Relaxed structures from a DFT study of Na on Zr's site in ZrSiO4 (I41/amd)

They can include metastable forms and reference structures, such as a clean host or a free molecule. Learned potentials proposed many of the starting structures, and made any amorphous part.

A periodic cell (NaO64Si16Zr15, charge -3), relaxed in r2SCAN with forces of up to 0.16 eV/Å left:
96
Lattice="6.6226 -6.6226 5.988 6.6226 6.6226 5.988 -6.6226 -6.6226 5.988" pbc="T T T"
O -1.231 -1.657 2.687
O 1.231 -1.656 2.687
Si 0 -1.657 3.742
Zr 3.321 1.663 3.743
O 3.306 -2.874 4.156
O 3.306 -0.438 4.156
O 0.001 -2.888 4.797
O 0.001 -0.427 4.797
Zr 0.001 -4.972 5.235
Si 3.291 -1.656 5.248
O -4.514 -4.979 5.656
O -2.085 -4.963 5.673
O 2.086 -4.963 5.673
O 4.515 -4.978 5.655
O 2.085 1.65 5.672
O 4.515 1.665 5.656
O 2.016 -1.657 6.256
O 4.435 -1.656 6.351
Si -3.311 -4.969 6.736
Si 3.312 -4.968 6.735
Na 6.623 -1.656 6.736
Si 3.31 1.655 6.735
Zr 6.623 4.966 6.723
Zr -0.001 -1.653 6.751
O 6.625 -3.846 7.121
O 6.622 0.534 7.121
O 6.623 -6.263 7.215
O 0.001 -6.183 7.174
O 0.001 -3.754 7.151
O 6.622 2.949 7.217
O -3.316 -6.194 7.799
O 3.316 -6.194 7.799
O -3.301 -3.765 7.817
O 3.301 -3.765 7.817
O 3.301 0.451 7.816
O 3.316 2.88 7.798
Zr -3.308 -8.281 8.23
Zr 3.308 -8.281 8.235
Si 0.001 -4.958 8.242
Si 6.623 -4.989 8.225
Zr 3.397 -1.657 8.192
Si 6.623 1.675 8.227
O -1.224 -8.277 8.62
O 1.225 -8.278 8.619
O -1.227 -1.657 8.658
O 1.228 -1.657 8.658
O 5.311 -1.657 8.839
O 7.935 -1.657 8.84
O 5.404 -4.974 9.316
O 7.842 -4.975 9.317
O -1.238 -4.932 9.28
O 1.24 -4.931 9.28
O 5.402 1.659 9.315
O 7.843 1.659 9.316
Si 0.001 -8.279 9.721
Zr 3.305 -4.959 9.733
Si 0 -1.657 9.729
Si 6.622 -1.657 9.739
Zr 3.301 1.647 9.729
Zr 9.943 1.646 9.728
O 3.318 -9.499 10.144
O 3.317 -7.059 10.144
O 3.275 -2.893 10.178
O 9.97 -2.894 10.178
O 3.276 -0.419 10.178
O 9.97 -0.419 10.179
O 0 -9.591 10.62
O 0.001 -6.967 10.621
O 0 -2.883 10.802
O 6.623 -2.882 10.84
O 0 -0.43 10.803
O 6.623 -0.433 10.84
Si 3.332 -8.279 11.234
Zr 6.621 -4.965 11.229
Si 3.303 -1.657 11.218
Si 9.943 -1.657 11.217
Zr 0.001 -11.505 11.265
Zr 0 -5.052 11.264
O 2.107 -4.957 11.644
O 4.538 -4.972 11.661
O 4.607 -8.28 12.243
O 2.189 -8.28 12.338
O 2.097 -1.656 12.307
O 4.528 -1.656 12.284
O 8.718 -1.656 12.285
O 11.148 -1.657 12.309
Si 3.312 -4.967 12.723
Zr 6.622 -1.658 12.724
O 6.624 -6.181 13.14
O 6.623 -3.751 13.164
O 3.321 -6.171 13.804
O 3.306 -3.742 13.787
Zr 3.227 -8.278 14.18
Si 6.623 -4.976 14.23
O 5.385 -5.004 15.27
O 7.86 -5.004 15.27

A periodic cell (NaO64Si16Zr15, charge -1), relaxed in r2SCAN with forces of up to 0.26 eV/Å left:
96
Lattice="6.6226 -6.6226 5.988 6.6226 6.6226 5.988 -6.6226 -6.6226 5.988" pbc="T T T"
O -1.205 -1.714 2.656
O 1.239 -1.675 2.731
Si -0.021 -1.676 3.756
Zr 3.309 1.641 3.762
O 3.317 -2.858 4.156
O 3.259 -0.43 4.168
O -0.1 -2.88 4.848
O -0.105 -0.455 4.824
Zr -0.01 -4.986 5.23
Si 3.239 -1.65 5.255
O 4.509 -4.96 5.649
O -4.512 -4.961 5.665
O -2.087 -4.943 5.68
O 2.075 -4.902 5.658
O 4.528 1.643 5.659
O 2.089 1.654 5.68
O 1.949 -1.679 6.243
O 4.385 -1.61 6.352
Si -3.31 -4.943 6.749
Si 3.301 -4.936 6.723
Zr -0.03 -1.666 6.742
Si 3.318 1.649 6.742
Zr 6.666 4.965 6.747
Na 6.463 -1.724 6.859
O 6.666 -3.87 7.118
O 6.607 0.529 7.077
O 6.619 -6.28 7.234
O 0.047 -6.19 7.152
O -0.069 -3.755 7.203
O 6.643 2.922 7.185
O -3.296 -6.17 7.818
O 3.301 -6.176 7.756
O -3.334 -3.733 7.838
O 3.295 -3.739 7.818
O 3.286 0.45 7.829
O 3.345 2.88 7.794
Zr 3.367 -8.269 8.165
Si 6.637 -4.997 8.236
Zr 3.392 -1.635 8.221
Si 6.614 1.652 8.218
Zr -3.288 -8.263 8.267
Si 0.009 -4.995 8.252
O 1.276 -8.382 8.563
O 1.234 -1.661 8.64
O -1.16 -8.12 8.747
O -1.207 -1.65 8.666
O 5.325 -1.664 8.848
O 7.943 -1.675 8.751
O 1.24 -4.965 9.306
O 7.845 -5.01 9.339
O 5.416 -4.943 9.318
O 5.395 1.646 9.306
O 7.831 1.668 9.308
O -1.182 -5.099 9.362
Si 0.116 -8.443 9.685
Zr 3.332 -4.905 9.711
Si 0.037 -1.659 9.729
Si 6.653 -1.668 9.724
Zr 3.291 1.65 9.732
Zr 9.936 1.679 9.731
O 3.44 -7.005 10.017
O 3.244 -9.468 10.124
O 3.29 -2.867 10.2
O 10.021 -2.885 10.191
O 3.294 -0.408 10.202
O 9.984 -0.422 10.191
O -0.042 -9.675 10.627
O 0.65 -7.211 10.781
O 0.022 -2.89 10.798
O 6.675 -2.883 10.834
O 0.034 -0.457 10.82
O 6.676 -0.441 10.818
Si 3.199 -8.174 11.076
Zr 6.615 -4.968 11.236
Si 9.983 -1.653 11.239
Zr -0.004 -11.586 11.284
Zr 0.03 -4.942 11.299
Si 3.337 -1.638 11.252
O 2.12 -4.935 11.644
O 1.654 -7.846 11.711
O 4.54 -4.981 11.668
O 8.751 -1.66 12.274
O 11.196 -1.652 12.301
O 2.131 -1.647 12.347
O 4.564 -1.643 12.327
O 4.161 -8.261 12.355
Si 3.319 -4.963 12.736
Zr 6.658 -1.662 12.698
O 6.604 -6.204 13.13
O 6.586 -3.754 13.185
O 3.246 -6.184 13.807
O 3.346 -3.737 13.805
Si 6.607 -5.003 14.233
Zr 3.298 -8.26 14.347
O 5.369 -5.07 15.269
O 7.849 -5.026 15.271

A periodic cell (NaO64Si16Zr15, charge +1), relaxed in r2SCAN with forces of up to 0.39 eV/Å left:
96
Lattice="6.6226 -6.6226 5.988 6.6226 6.6226 5.988 -6.6226 -6.6226 5.988" pbc="T T T"
O -1.237 -1.527 2.63
O 1.237 -1.528 2.628
Si 0.001 -1.608 3.653
Zr 3.3 1.666 3.749
O 0.001 -3.191 4.108
O 3.271 -2.875 4.151
O 3.322 -0.43 4.189
O 0.003 -0.601 4.895
Si 3.259 -1.669 5.245
Zr 0 -5.14 5.316
O -4.51 -4.981 5.674
O -2.071 -4.964 5.689
O 2.07 -4.962 5.689
O 4.51 -4.986 5.674
O 2.109 1.66 5.682
O 4.571 1.674 5.672
O 1.989 -1.739 6.257
O 4.432 -1.633 6.347
Si 3.303 -4.961 6.75
Si 3.339 1.658 6.746
Zr 6.623 5.045 6.712
Si -3.303 -4.96 6.751
Zr 0 -1.584 6.862
Na 6.626 -1.916 6.951
O -0.002 -3.713 7.051
O 6.626 -6.26 7.2
O 0.002 -6.171 7.23
O 6.62 -3.916 7.194
O 6.622 2.875 7.24
O -3.277 -6.177 7.829
O 3.272 -6.177 7.829
O -3.334 -3.743 7.824
O 3.339 -3.742 7.822
O 3.269 0.432 7.802
O 3.362 2.88 7.812
Zr -3.31 -8.275 8.227
Zr 3.309 -8.275 8.226
Si 0 -4.869 8.201
Zr 3.385 -1.644 8.245
Si 6.623 -5.059 8.281
O -1.222 -8.272 8.678
O 1.222 -8.28 8.675
O -1.228 -1.6 8.682
O 1.226 -1.601 8.684
Si 6.622 2.307 8.735
O 5.329 -1.657 8.842
O 7.917 -1.662 8.846
O -1.214 -4.811 9.278
O 1.216 -4.799 9.275
O 5.373 1.472 9.282
O 7.871 1.471 9.281
O 5.411 -5.07 9.365
O 7.834 -5.066 9.366
Si 0.001 -8.385 9.72
Zr 3.322 -4.957 9.736
Si -0.002 -1.532 9.736
Zr 3.297 1.639 9.744
Zr 9.947 1.637 9.744
Si 6.622 -1.696 9.77
O 3.353 -9.496 10.14
O 3.297 -7.053 10.176
O 3.295 -2.894 10.186
O 9.955 -2.896 10.188
O 3.294 -0.431 10.182
O 9.95 -0.432 10.181
O 0.024 -6.861 10.552
O -0.003 -9.512 10.79
O 6.619 -2.929 10.846
O -0.004 -2.742 10.825
O 0 -0.346 10.819
O 6.622 -0.508 10.91
Zr 0.002 -4.727 11.131
Si 3.363 -8.291 11.234
Si 3.317 -1.659 11.235
Si 9.928 -1.66 11.235
Zr -0.001 -11.505 11.306
Zr 6.622 -4.973 11.261
O 4.511 -4.964 11.668
O 2.051 -4.948 11.659
O -0.015 -6.737 11.935
O 4.635 -8.357 12.243
O 2.192 -8.257 12.337
O 2.097 -1.655 12.302
O 4.535 -1.662 12.316
O 8.709 -1.665 12.313
O 11.148 -1.653 12.303
Si 3.281 -4.965 12.733
Zr 6.623 -1.686 12.756
O 6.623 -6.147 13.172
O 6.62 -3.738 13.176
O 3.35 -6.19 13.789
O 3.26 -3.744 13.8
Zr 3.237 -8.267 14.231
Si 6.622 -4.938 14.265
O 5.388 -4.939 15.301
O 7.856 -4.937 15.301

A periodic cell (NaO64Si16Zr15, charge +3, atomic moments summing to 1.7 μB), relaxed in r2SCAN with forces of up to 0.20 eV/Å left:
96
Lattice="6.6226 -6.6226 5.988 6.6226 6.6226 5.988 -6.6226 -6.6226 5.988" pbc="T T T"
O -1.217 -1.752 2.667
O 1.215 -1.753 2.667
Si 0 -1.664 3.743
Zr 3.296 1.658 3.754
O 3.327 -2.883 4.184
O 3.299 -0.439 4.169
O 0 -2.961 4.711
O -0.002 -0.452 4.804
Si 3.289 -1.656 5.248
Zr -0.001 -5.003 5.337
O -4.542 -4.994 5.686
O -2.096 -4.97 5.685
O 2.095 -4.974 5.687
O 4.542 -4.997 5.688
O 2.115 1.668 5.675
O 4.574 1.661 5.657
O 2.038 -1.674 6.281
O 4.465 -1.606 6.355
Zr 0.002 -1.625 6.731
Si 3.345 1.663 6.735
Zr 6.623 4.997 6.72
Si -3.317 -4.972 6.754
Si 3.316 -4.974 6.756
Na 6.612 -1.962 6.924
O 0.002 -3.719 7.129
O 6.624 2.791 7.099
O -0.003 -6.172 7.214
O 6.628 -3.964 7.179
O 6.621 -6.33 7.264
O -3.313 -6.187 7.829
O 3.314 -6.19 7.83
O -3.338 -3.744 7.812
O 3.334 -3.747 7.814
O 3.321 0.441 7.804
O 3.34 2.879 7.812
Zr -3.314 -8.281 8.24
Zr 3.313 -8.281 8.233
Si -0.001 -4.912 8.217
Zr 3.31 -1.649 8.207
Si 6.623 -5.097 8.301
Si 6.621 2.154 8.525
O -1.22 -1.594 8.641
O 1.221 -1.594 8.641
O -1.227 -8.272 8.691
O 1.226 -8.273 8.695
O 5.356 -1.61 8.838
O 7.888 -1.603 8.834
O 1.219 -4.857 9.281
O -1.224 -4.848 9.277
O 5.375 1.643 9.306
O 7.868 1.642 9.306
O 5.401 -5.012 9.353
O 7.843 -5.014 9.353
Si -0.002 -8.428 9.714
Zr 3.325 -4.962 9.741
Si 0 -1.532 9.695
Zr 3.267 1.651 9.738
Zr 9.977 1.655 9.742
Si 6.624 -1.635 9.82
O 3.301 -9.507 10.167
O 3.319 -7.062 10.162
O 3.311 -2.87 10.153
O 9.935 -2.872 10.157
O 3.306 -0.424 10.165
O 9.938 -0.425 10.166
O -0.021 -6.897 10.593
O -0.002 -9.549 10.794
O 0 -2.748 10.779
O -0.001 -0.37 10.813
O 6.624 -2.877 10.858
O 6.621 -0.425 10.897
Zr -0.004 -4.72 11.077
Si 3.34 -8.283 11.234
Si 3.32 -1.653 11.23
Si 9.924 -1.653 11.232
Zr -0.001 -11.561 11.258
Zr 6.624 -4.959 11.269
O 2.052 -4.95 11.64
O 4.511 -4.954 11.663
O 0.044 -6.754 11.931
O 4.584 -8.297 12.275
O 2.156 -8.248 12.337
O 2.09 -1.661 12.293
O 4.532 -1.653 12.312
O 8.711 -1.652 12.313
O 11.157 -1.662 12.292
Si 3.278 -4.957 12.72
Zr 6.622 -1.656 12.76
O 6.623 -6.165 13.141
O 6.622 -3.732 13.18
O 3.293 -6.183 13.787
O 3.284 -3.746 13.803
Zr 3.315 -8.273 14.204
Si 6.622 -4.962 14.232
O 5.397 -4.973 15.289
O 7.846 -4.97 15.291

A periodic cell (NaO64Si16Zr15, charge +3, atomic moments summing to 3.5 μB), relaxed in r2SCAN with forces of up to 0.22 eV/Å left:
96
Lattice="6.6226 -6.6226 5.988 6.6226 6.6226 5.988 -6.6226 -6.6226 5.988" pbc="T T T"
O -1.22 -1.742 2.671
O 1.22 -1.741 2.672
Si 0 -1.663 3.746
Zr 3.284 1.665 3.754
O 3.322 -2.886 4.191
O 3.302 -0.435 4.182
O 0 -2.966 4.706
O -0.001 -0.465 4.823
Si 3.251 -1.657 5.234
Zr -0.001 -5.005 5.34
O -4.531 -5.012 5.669
O -2.094 -4.973 5.685
O 2.094 -4.976 5.684
O 4.531 -5.012 5.671
O 2.116 1.672 5.675
O 4.576 1.666 5.654
O 2.045 -1.677 6.303
O 4.481 -1.633 6.33
Si -3.321 -4.974 6.747
Si 3.319 -4.975 6.747
Si 3.349 1.662 6.731
Zr 6.623 5.01 6.719
Zr 0.002 -1.622 6.75
Na 6.615 -1.958 6.941
O 0.003 -3.712 7.13
O 6.623 2.792 7.104
O -0.003 -6.171 7.215
O 6.627 -3.953 7.164
O 6.62 -6.326 7.283
O -3.313 -6.179 7.836
O 3.312 -6.181 7.837
O -3.357 -3.727 7.792
O 3.351 -3.73 7.795
O 3.351 0.413 7.775
O 3.336 2.866 7.821
Zr -3.311 -8.282 8.221
Zr 3.311 -8.283 8.222
Si -0.002 -4.907 8.215
Si 6.623 -5.065 8.293
Zr 3.301 -1.657 8.25
Si 6.622 2.155 8.531
O -1.228 -8.271 8.679
O 1.229 -8.267 8.683
O -1.221 -1.588 8.659
O 1.221 -1.588 8.659
O 5.346 -1.598 8.835
O 7.901 -1.597 8.831
O 1.227 -4.852 9.272
O -1.233 -4.841 9.269
O 5.37 1.636 9.306
O 7.873 1.634 9.305
O 5.406 -5.01 9.363
O 7.839 -5.012 9.364
Si -0.001 -8.435 9.698
Zr 3.337 -4.955 9.743
Si 0 -1.519 9.715
Si 6.625 -1.631 9.804
Zr 3.262 1.642 9.75
Zr 9.982 1.643 9.751
O 3.305 -9.51 10.176
O 3.321 -7.056 10.173
O 3.299 -2.87 10.157
O 9.948 -2.871 10.158
O 3.299 -0.431 10.166
O 9.948 -0.431 10.165
O -0.02 -6.895 10.582
O 0.001 -9.545 10.787
O 6.624 -2.873 10.848
O 0 -2.746 10.786
O -0.001 -0.359 10.829
O 6.624 -0.424 10.887
Zr -0.003 -4.716 11.065
Si 3.381 -8.282 11.218
Si 3.316 -1.654 11.238
Si 9.93 -1.655 11.238
Zr 0 -11.55 11.286
Zr 6.622 -4.959 11.27
O 2.046 -4.95 11.639
O 4.507 -4.95 11.665
O 0.027 -6.757 11.914
O 2.143 -8.271 12.311
O 4.579 -8.3 12.293
O 2.091 -1.664 12.305
O 4.532 -1.653 12.313
O 8.715 -1.652 12.314
O 11.154 -1.665 12.306
Si 3.272 -4.96 12.718
Zr 6.622 -1.652 12.741
O 6.622 -6.169 13.141
O 6.623 -3.725 13.179
O 3.262 -6.214 13.757
O 3.285 -3.759 13.812
Zr 3.324 -8.28 14.242
Si 6.622 -4.96 14.229
O 5.391 -4.976 15.281
O 7.851 -4.974 15.283

A periodic cell (NaO64Si16Zr15, charge -2, atomic moments summing to 0.9 μB), relaxed in r2SCAN with forces of up to 0.16 eV/Å left:
96
Lattice="6.6226 -6.6226 5.988 6.6226 6.6226 5.988 -6.6226 -6.6226 5.988" pbc="T T T"
O -1.23 -1.658 2.684
O 1.23 -1.657 2.685
Si -0.001 -1.658 3.742
Zr 3.317 1.66 3.742
O 3.308 -2.875 4.158
O 3.308 -0.437 4.159
O 0 -2.887 4.799
O 0 -0.428 4.799
Zr 0 -4.969 5.237
Si 3.29 -1.656 5.245
O -4.517 -4.982 5.659
O -2.085 -4.965 5.671
O 2.087 -4.965 5.67
O 4.519 -4.98 5.658
O 2.086 1.652 5.67
O 4.519 1.667 5.66
O 2.022 -1.657 6.263
O 4.44 -1.653 6.349
Si -3.309 -4.97 6.735
Si 3.31 -4.969 6.736
Zr -0.001 -1.654 6.746
Na 6.621 -1.658 6.738
Si 3.309 1.657 6.736
Zr 6.623 4.965 6.727
O 6.625 -3.841 7.123
O 6.624 0.525 7.123
O 6.623 -6.257 7.209
O 0.001 -6.184 7.175
O 0.001 -3.753 7.154
O 6.622 2.94 7.208
O -3.313 -6.193 7.802
O 3.314 -6.193 7.801
O -3.299 -3.76 7.812
O 3.299 -3.761 7.813
O 3.298 0.448 7.813
O 3.314 2.88 7.801
Zr -3.312 -8.281 8.229
Zr 3.312 -8.28 8.234
Si 0.001 -4.96 8.241
Si 6.623 -4.991 8.228
Zr 3.371 -1.655 8.196
Si 6.623 1.676 8.229
O -1.226 -8.278 8.622
O 1.226 -8.278 8.62
O -1.224 -1.657 8.657
O 1.225 -1.657 8.656
O 5.316 -1.658 8.835
O 7.931 -1.658 8.836
O 5.403 -4.973 9.313
O 7.843 -4.973 9.314
O -1.234 -4.937 9.287
O 1.236 -4.935 9.287
O 5.401 1.657 9.312
O 7.844 1.657 9.312
Si 0.001 -8.279 9.712
Zr 3.308 -4.962 9.731
Si 0 -1.656 9.729
Si 6.623 -1.656 9.747
Zr 3.304 1.65 9.731
Zr 9.94 1.65 9.729
O 3.315 -9.5 10.147
O 3.315 -7.058 10.148
O 3.281 -2.89 10.171
O 9.965 -2.891 10.171
O 3.28 -0.422 10.172
O 9.967 -0.422 10.172
O 0 -9.586 10.625
O 0 -6.971 10.624
O 0 -2.88 10.803
O 6.623 -2.884 10.836
O 0 -0.433 10.804
O 6.623 -0.431 10.839
Si 3.334 -8.279 11.231
Zr 6.62 -4.97 11.229
Si 3.304 -1.656 11.219
Si 9.942 -1.656 11.218
Zr 0.002 -11.532 11.263
Zr 0.001 -5.024 11.261
O 2.104 -4.955 11.647
O 4.537 -4.97 11.658
O 2.181 -8.276 12.335
O 4.599 -8.28 12.251
O 2.096 -1.657 12.305
O 4.529 -1.656 12.284
O 8.718 -1.657 12.284
O 11.149 -1.657 12.306
Si 3.314 -4.965 12.724
Zr 6.622 -1.656 12.722
O 6.623 -6.182 13.142
O 6.623 -3.75 13.163
O 3.324 -6.175 13.8
O 3.309 -3.743 13.789
Zr 3.254 -8.277 14.185
Si 6.623 -4.975 14.23
O 5.389 -4.998 15.276
O 7.857 -4.999 15.276

A periodic cell (NaO64Si16Zr15, charge +2, atomic moments summing to 0.9 μB), relaxed in r2SCAN with forces of up to 0.16 eV/Å left:
96
Lattice="6.6226 -6.6226 5.988 6.6226 6.6226 5.988 -6.6226 -6.6226 5.988" pbc="T T T"
O -1.236 -1.527 2.624
O 1.236 -1.527 2.623
Si 0 -1.602 3.655
Zr 3.298 1.65 3.755
O 0.001 -3.186 4.107
O 3.27 -2.883 4.164
O 3.314 -0.443 4.196
O 0.001 -0.595 4.895
Zr -0.001 -5.125 5.32
Si 3.261 -1.677 5.257
O -4.511 -5.003 5.674
O -2.071 -4.971 5.688
O 2.071 -4.97 5.687
O 4.51 -5.005 5.674
O 2.115 1.662 5.681
O 4.583 1.658 5.676
O 1.995 -1.745 6.277
O 4.44 -1.642 6.362
Si 3.346 1.651 6.745
Zr 6.623 5.049 6.709
Si -3.303 -4.977 6.75
Si 3.302 -4.977 6.751
Na 6.625 -1.913 6.941
Zr 0.001 -1.576 6.851
O 0 -3.706 7.052
O 6.624 -6.251 7.2
O 0 -6.168 7.234
O 6.622 -3.9 7.205
O 6.622 2.884 7.23
O -3.275 -6.187 7.834
O 3.272 -6.188 7.833
O -3.335 -3.753 7.817
O 3.335 -3.754 7.819
O 3.275 0.417 7.795
O 3.365 2.869 7.82
Zr -3.311 -8.28 8.23
Zr 3.312 -8.281 8.233
Si 0 -4.867 8.203
Zr 3.333 -1.663 8.225
Si 6.622 -5.052 8.288
O -1.224 -8.272 8.695
O 1.225 -8.272 8.693
O -1.223 -1.588 8.687
O 1.225 -1.588 8.686
Si 6.622 2.322 8.729
O 5.344 -1.623 8.852
O 7.905 -1.626 8.854
O -1.217 -4.806 9.279
O 1.216 -4.801 9.278
O 5.374 1.48 9.276
O 7.87 1.479 9.275
O 5.412 -5.066 9.372
O 7.832 -5.063 9.373
Si 0.001 -8.415 9.72
Zr 3.323 -4.971 9.744
Si 0.001 -1.508 9.739
Zr 3.301 1.633 9.742
Zr 9.943 1.635 9.741
Si 6.624 -1.685 9.81
O 3.354 -9.507 10.153
O 3.311 -7.064 10.185
O 3.305 -2.897 10.17
O 9.945 -2.899 10.17
O 3.328 -0.449 10.17
O 9.918 -0.449 10.17
O 0.009 -6.865 10.58
O 0.001 -9.517 10.813
O -0.001 -2.729 10.814
O 0 -0.334 10.826
O 6.621 -2.927 10.854
O 6.624 -0.498 10.923
Zr 0 -4.689 11.127
Si 3.366 -8.299 11.243
Si 3.329 -1.677 11.237
Si 9.918 -1.678 11.236
Zr 0 -11.515 11.316
Zr 6.621 -4.982 11.275
O 2.036 -4.968 11.665
O 4.506 -4.961 11.669
O -0.016 -6.74 11.915
O 4.627 -8.365 12.266
O 2.185 -8.264 12.348
O 2.098 -1.661 12.292
O 4.541 -1.675 12.322
O 8.706 -1.678 12.321
O 11.147 -1.66 12.293
Si 3.275 -4.971 12.732
Zr 6.622 -1.682 12.767
O 6.622 -6.151 13.174
O 6.622 -3.731 13.186
O 3.343 -6.208 13.78
O 3.256 -3.754 13.808
Zr 3.294 -8.287 14.216
Si 6.622 -4.939 14.265
O 5.387 -4.946 15.302
O 7.857 -4.946 15.302

A periodic cell (NaO64Si16Zr15, charge +2, atomic moments summing to 2.6 μB), relaxed in r2SCAN with forces of up to 0.28 eV/Å left:
96
Lattice="6.6226 -6.6226 5.988 6.6226 6.6226 5.988 -6.6226 -6.6226 5.988" pbc="T T T"
O -1.235 -1.528 2.62
O 1.235 -1.528 2.619
Si 0.001 -1.608 3.65
Zr 3.297 1.651 3.751
O 0 -3.188 4.106
O 3.27 -2.879 4.16
O 3.313 -0.435 4.194
O 0.001 -0.597 4.886
Zr 0 -5.126 5.318
Si 3.26 -1.672 5.25
O -4.515 -4.988 5.678
O -2.072 -4.966 5.687
O 2.072 -4.966 5.686
O 4.515 -4.99 5.678
O 2.113 1.668 5.681
O 4.579 1.671 5.669
O 2 -1.733 6.276
O 4.442 -1.641 6.352
Si 3.345 1.659 6.743
Zr 6.623 5.053 6.713
Si -3.302 -4.969 6.751
Si 3.302 -4.969 6.75
Zr 0.002 -1.58 6.833
Na 6.625 -1.926 6.936
O 0 -3.708 7.056
O 6.624 -6.252 7.19
O 0 -6.168 7.232
O 6.624 -3.911 7.207
O 6.623 2.885 7.236
O -3.275 -6.183 7.829
O 3.274 -6.184 7.828
O -3.33 -3.751 7.823
O 3.331 -3.751 7.822
O 3.281 0.422 7.79
O 3.363 2.874 7.818
Zr -3.314 -8.277 8.234
Zr 3.313 -8.276 8.231
Si 0 -4.87 8.203
Zr 3.332 -1.659 8.213
Si 6.623 -5.067 8.29
O -1.226 -8.268 8.698
O 1.225 -8.267 8.698
O -1.22 -1.592 8.675
O 1.22 -1.592 8.674
Si 6.622 2.318 8.734
O 5.349 -1.652 8.845
O 7.897 -1.652 8.846
O -1.211 -4.804 9.284
O 1.211 -4.801 9.284
O 5.376 1.478 9.279
O 7.868 1.477 9.277
O 5.41 -5.066 9.367
O 7.836 -5.065 9.367
Si 0 -8.405 9.724
Zr 3.324 -4.97 9.737
Si 0 -1.511 9.73
Zr 3.305 1.64 9.739
Zr 9.939 1.64 9.74
Si 6.623 -1.69 9.811
O 3.354 -9.499 10.149
O 3.313 -7.057 10.18
O 3.317 -2.883 10.16
O 9.931 -2.883 10.16
O 3.315 -0.436 10.166
O 9.931 -0.438 10.166
O 0.008 -6.861 10.587
O 0 -9.514 10.81
O -0.001 -2.725 10.813
O 0 -0.337 10.817
O 6.621 -2.929 10.855
O 6.622 -0.503 10.926
Zr 0 -4.68 11.133
Si 3.367 -8.292 11.238
Si 3.327 -1.661 11.229
Si 9.918 -1.662 11.231
Zr 0 -11.514 11.303
Zr 6.622 -4.988 11.264
O 2.041 -4.956 11.657
O 4.508 -4.954 11.668
O -0.021 -6.732 11.93
O 4.623 -8.352 12.266
O 2.181 -8.266 12.337
O 2.1 -1.662 12.287
O 4.539 -1.668 12.317
O 8.706 -1.67 12.316
O 11.147 -1.662 12.287
Si 3.275 -4.965 12.73
Zr 6.623 -1.682 12.78
O 6.622 -6.146 13.171
O 6.622 -3.735 13.181
O 3.336 -6.204 13.775
O 3.258 -3.75 13.805
Zr 3.293 -8.283 14.203
Si 6.622 -4.936 14.266
O 5.387 -4.944 15.303
O 7.857 -4.943 15.304

A periodic cell (NaO64Si16Zr15, charge +3, atomic moments summing to 3.4 μB), relaxed in r2SCAN with forces of up to 0.19 eV/Å left:
96
Lattice="6.6226 -6.6226 5.988 6.6226 6.6226 5.988 -6.6226 -6.6226 5.988" pbc="T T T"
O -1.213 -1.689 2.65
O 1.233 -1.655 2.74
Si -0.034 -1.655 3.759
Zr 3.313 1.677 3.764
O 3.294 -2.846 4.198
O 3.241 -0.399 4.207
O -0.11 -2.864 4.848
O -0.118 -0.427 4.822
Zr -0.033 -4.96 5.272
Si 3.154 -1.628 5.251
O -4.589 -4.893 5.731
O -2.14 -4.925 5.676
O 2.069 -4.898 5.654
O 4.53 -4.904 5.688
O 4.55 1.636 5.7
O 2.092 1.684 5.679
O 1.931 -1.65 6.301
O 4.362 -1.581 6.355
Si 3.283 -4.911 6.728
Zr -0.114 -1.654 6.728
Si -3.334 -4.915 6.775
Na 6.47 -1.701 6.845
Si 3.307 1.67 6.751
Zr 6.641 4.965 6.755
O 6.564 0.513 7.132
O 0.022 -6.173 7.167
O 6.617 -6.247 7.196
O 6.633 -3.838 7.179
O -0.093 -3.735 7.2
O 6.63 2.917 7.178
O -3.311 -6.146 7.837
O 3.282 -6.134 7.774
O 3.302 -3.679 7.797
O 3.292 0.433 7.807
O 3.323 2.883 7.819
O -3.364 -3.7 7.853
Zr 3.344 -8.241 8.17
Zr -3.297 -8.237 8.274
Si 6.632 -5.065 8.284
Si -0.009 -4.971 8.253
Zr 3.224 -1.616 8.278
Si 6.592 1.706 8.253
O 1.262 -8.366 8.583
O 1.17 -1.659 8.653
O -1.251 -1.646 8.661
O 7.871 -1.641 8.737
O -1.181 -8.116 8.795
O 5.285 -1.652 8.864
O 7.844 -4.997 9.339
O 1.226 -4.914 9.308
O 5.392 -4.917 9.296
O 5.368 1.663 9.311
O 7.814 1.676 9.312
O -1.19 -5.066 9.376
Si 0.112 -8.427 9.71
Zr 3.302 -4.908 9.715
Si -0.025 -1.661 9.737
Zr 3.284 1.709 9.746
Zr 9.914 1.69 9.732
Si 6.631 -1.644 9.761
O 3.43 -6.983 10.024
O 3.229 -9.442 10.136
O 9.983 -2.859 10.192
O 3.284 -2.83 10.193
O 3.253 -0.383 10.204
O 9.96 -0.4 10.189
O -0.039 -9.678 10.655
O 0.634 -7.202 10.815
O -0.019 -2.882 10.809
O 6.642 -2.865 10.839
O -0.01 -0.46 10.818
O 6.633 -0.418 10.831
Si 3.192 -8.148 11.088
Zr -0.037 -11.647 11.209
Si 9.953 -1.63 11.248
Zr 6.607 -4.951 11.266
Zr 0.025 -4.899 11.252
Si 3.318 -1.61 11.272
O 1.643 -7.824 11.72
O 2.087 -4.925 11.674
O 4.516 -4.948 11.664
O 4.547 -1.616 12.336
O 8.718 -1.633 12.277
O 11.17 -1.632 12.307
O 4.157 -8.232 12.366
O 2.107 -1.634 12.35
Zr 6.643 -1.643 12.74
Si 3.31 -4.936 12.752
O 6.586 -6.193 13.135
O 6.578 -3.744 13.194
O 3.235 -6.159 13.822
O 3.335 -3.714 13.828
Si 6.597 -4.992 14.229
Zr 3.294 -8.234 14.343
O 5.37 -5.056 15.287
O 7.84 -5.045 15.278
